* barium cuprate (BaCuO₂) (P6/mmm, #191): r2SCAN+U average volume per atom 18.1 Å^3/atom
* Ir(NO₂)₃ (R-3, #148): r2SCAN average volume per atom 11.4 Å^3/atom
* Mn₂Ir₄Al₃ (I4/mmm, #139): r2SCAN average volume per atom 13.6 Å^3/atom
* MgAl2Se4 (I-42m): r2SCAN+rVV10 average volume per atom 24.9 Å^3/atom
* MnAlSi₂ (P2₁/m, #11): r2SCAN average volume per atom 15.5 Å^3/atom
* CrWF₇ (C222₁, #20): r2SCAN+U+rVV10 average volume per atom 12.0 Å^3/atom
* Al₂MoSe₄ (P-1, #2): r2SCAN+rVV10 average volume per atom 23.9 Å^3/atom
* beta-silver orthovanadate: r2SCAN average volume per atom 15.2 Å^3/atom; vs experimental value: Ag3VO4 (C2/c): volume 14.58 Å³/atom (100 K, diffraction)
* Cs₆Te₂S (I4/mmm, #139): r2SCAN+rVV10 average volume per atom 52.9 Å^3/atom
* rock-salt tin monosulfide: r2SCAN+rVV10 average volume per atom 24.1 Å^3/atom; vs experimental value: volume 24.39 Å³/atom (diffraction)
* MnV3O6 (P1): r2SCAN+U average volume per atom 10.3 Å^3/atom
* Y7Si3 (P63mc): r2SCAN average volume per atom 27.0 Å^3/atom
* Ag₃SbO₃ (R-3, #148): r2SCAN+rVV10 average volume per atom 15.0 Å^3/atom
* BiCuInSe₄ (Imma, #74): r2SCAN+rVV10 average volume per atom 25.1 Å^3/atom
* LaAl₃Te₆ (P4/ncc, #130): r2SCAN+rVV10 average volume per atom 33.1 Å^3/atom
* AgFe₂F₈ (Pmna, #53): r2SCAN+U average volume per atom 12.8 Å^3/atom
* Pd₈Pb (I4/mmm, #139): r2SCAN average volume per atom 15.7 Å^3/atom
* ZnIn₂SnSb₄ (P-42c, #112): r2SCAN+rVV10 average volume per atom 32.8 Å^3/atom
* Zr₂CI₂ (R-3m, #166): rev-vdW-DF2 average volume per atom 22.9 Å^3/atom
* Au₂Se (I4₁/amd, #141), no spin: r2SCAN+rVV10 average volume per atom 21.1 Å^3/atom
* Bi₂PtO₆ (P2₁/c, #14): r2SCAN+rVV10 average volume per atom 13.2 Å^3/atom
* AlTiSe₃ (R3m, #160): r2SCAN+rVV10 average volume per atom 22.7 Å^3/atom
* Na2Si (Fd-3m): r2SCAN average volume per atom 27.6 Å^3/atom
* VCrAl (P3m1, #156): r2SCAN average volume per atom 14.2 Å^3/atom
* Al₄Si₃ (Pmma, #51): r2SCAN average volume per atom 18.0 Å^3/atom
* CoPd₄Sb₂ (P6₃cm, #185): r2SCAN+rVV10 average volume per atom 16.4 Å^3/atom
* HfNb₂O₇ (Ima2, #46): r2SCAN+rVV10 average volume per atom 12.2 Å^3/atom
* InSnBSe₅ (P-1, #2): r2SCAN+rVV10 average volume per atom 26.4 Å^3/atom
* GeS3 (C2): r2SCAN+rVV10 average volume per atom 24.3 Å^3/atom
* AgGeSiTe4 (P2/c): r2SCAN+rVV10 average volume per atom 31.0 Å^3/atom
* AlSi₆ (I4₁/amd, #141): r2SCAN average volume per atom 20.9 Å^3/atom
* SiTeSe (P2₁/c, #14): r2SCAN+rVV10 average volume per atom 31.6 Å^3/atom